Computed values

At the DFT (LDA) level, CrB-type nickel monoboride shows an electronic DOS in a window of about ±0.2 eV centered on the Fermi energy of 0.277 states/eV per atom and a mean Fermi velocity ⟨v$_F$⟩ of 4.650 10⁵ m/s.
According to B3PW91, Ag2 K2 S4 Th1 (space group C2/m) (-0.8% uniaxial strain parallel to [100]) has a theoretical lowest direct bandgap of 2.869 eV.
According to SevenNet-l3i5 (machine-learned potential), Si4 Ta1 Ti2 W1 (space group Pmm2) (remark: without LO-TO splitting) has a highest phonon wavenumber at q = 0 (without LO–TO splitting) of 411 1/cm.
According to DFT (PBEsol), In2Al4N3As3 (space group P3m1) (on the lattice of In2Al4N3P3) (remark: without LO-TO splitting) has a highest phonon wavenumber at q = 0 (without LO–TO splitting) of 716 1/cm.
At the PET-OMAD-S (machine-learned potential) level, Ag1 Bi1 Cu1 (space group I4mm) shows a cell volume per atom of 19.1 Å^3/atom.
At the hybrid DFT (HSE06) level, Ag1 Pd2 Sc3 (space group P4/mmm) shows a bulk modulus B$_0$ of 103 GPa.
At the hybrid DFT (HSE06) level, Pd4S (space group P-421c) (+2% uniaxial strain along [110]) (remark: without LO-TO splitting) shows a highest phonon wavenumber at q = 0 (without LO–TO splitting) of 357 1/cm.
At the DFT (PBEsol) level, ZrPbO4 (space group I41md) shows an E$_f$ of -2.12 eV/atom.
According to HSEsol, Mg1 Pd1 Pt1 Sn1 (space group F$\bar{4}$3m) has a frequency of the lowest Γ-point optical mode (negative values denote imaginary frequencies) of 87.10 1/cm.
At the SevenNet-l3i5 (machine-learned potential) level, F4 Sb1 Tl1 (space group C2) (remark: doubtful: it relaxed to a cell whose proportions differ from the given one's by over 8%) shows a cell volume per atom of 22.0 Å^3/atom. Measurements on F4 Sb1 Tl1 (P21/c) find a volume of 18.04 Å³/atom (diffraction).
According to vdW-DF3-opt1, ordered In$_{0.6}$Al$_{0.4}$As$_{0.4}$Sb$_{0.6}$ (space group Imm2) has a cell volume per atom of 29.9 Å^3/atom.
At the PET-MAD-S 1.6 (machine-learned potential) level, ZnCdSn2P2As2 (space group C2) shows a frequency of the lowest Γ-point optical mode (negative values denote imaginary frequencies) of 64.28 1/cm.
At the PET-OMAD-S (machine-learned potential) level, ordered Sn$_{0.5}$Si$_{2.5}$C (space group Amm2) shows an E$_f$ of 0.35 eV/atom.
According to PET-MAD-S 1.6 (machine-learned potential), Pt2Ge2TeS (space group P21) has an E$_f$ of -0.54 eV/atom.
According to DFT (LDA), ordered AlP$_{0.75}$As$_{0.25}$ (space group Amm2) (-3% biaxial strain parallel to (010)) has a theoretical bandgap of 0.84 eV.
At the hybrid DFT (HSE06) level, Ba1 Ca1 O1 S1 (space group P6$_3$mc) shows a theoretical lowest direct bandgap of 4.540 eV.